Within DFT-HSE06, silver replacing magnesium in AlB2-type magnesium diboride (#191) (1 in 24) is found to have an electronic DOS in a window of about ±0.4 eV centered on the Fermi energy of 0.176 states/eV per atom.

Within r²SCAN+D3(BJ)-ATM, Nb5Mo3 (#123) is found to have an electronic DOS in a window of about ±0.2 eV centered on the Fermi energy of 0.816 states/eV per atom.

Within DFT-r2SCAN, a neutral cobalt vacancy in CoPt2Ni2 (#160) (35-atom cell) is found to have an electronic DOS in a window of about ±0.4 eV centered on the Fermi energy of 0.887 states/eV per atom, a DOS spin polarization near E_F of -58.47 %, a net spin magnetization integrated over the cell of 27.47 Bohr magnetons and a maximum local spin moment of 2.181 Bohr magnetons.

Pt2CuGa (#139) was studied in DFT-PBEsol, where its heat of formation equals -0.49 eV per atom.

The (11-20) surface of KMgSbCl6 (#149) (6.7 Å film) was studied in DFT-HSE06, where its VBM depth below vacuum equals 7.96 eV.

Within PET-OMat-S (machine-learned potential), MnNiP (#129) is found to have a compression modulus of 178 GPa.

Within PBEsol+D3, γ′-GaSe (R-3m) is found to have a volume per atom of 23.8 Å³/atom. In experiments on GaSe (P63/mmc), the volume is 24.24 Å³/atom (diffraction).

A sheet of RuI3 (P-31m) (1 layer) was studied in HSE06+D3(BJ), where its VBM depth below vacuum equals 6.06 eV.

Within HSEsol, the (100) surface of YCoSb2 (P4/nmm) (8.5 Å film) is found to have an electronic DOS in a window of about ±0.2 eV centered on the Fermi energy of 0.283 states/eV per atom, a DOS spin polarization near E_F of -25.21 % and a maximum local spin moment of 1.758 Bohr magnetons.

The (010) surface of diindium trisulfide (In2S3) (#70) (5.4 Å film) was studied in DFT-HSE06, where its calculated smallest valence-to-conduction band gap at the same k-point equals 3.277 eV. As measured, bulk In2S3 (β, tetragonal, spinel type, I41/amd) has a smallest direct gap of 2.03 eV.

Within DFT-HSE06, the (001) surface of wolframite-type gallium orthotantalate (12.4 Å film) is found to have a calculated smallest valence-to-conduction band gap at the same k-point of 4.653 eV.

The (10-10) surface of U2Co3Si (#194) (13.1 Å film) was studied in rVV10, where its magnetic moment equals 0.11 Bohr magnetons per atom.

The (001) surface of Ba2AuO4 (#139) (19.3 Å film) was studied in DFT (LDA) (remark: doubtful), where its WF equals 3.52 eV.

Within mTASK, Al substituting for Pt in Hf4PtPd (P4/mmm) (1 in 4) is found to have an electronic DOS in a window of about ±0.4 eV centered on the Fermi energy of 0.516 states/eV per atom.

Within r²SCAN+SOC, the (10-11) surface of RuNi2Cu2 (#166) (8.8 Å film) (remark: doubtful: it includes the strain energy of another functional's geometry) is found to have a surface energy σ of 2.35 J/m².

Within DFT-HSE06, the (10-11) surface of Au2Ag3 (R-3m) (9.9 Å film) is found to have a WF of 4.45 eV.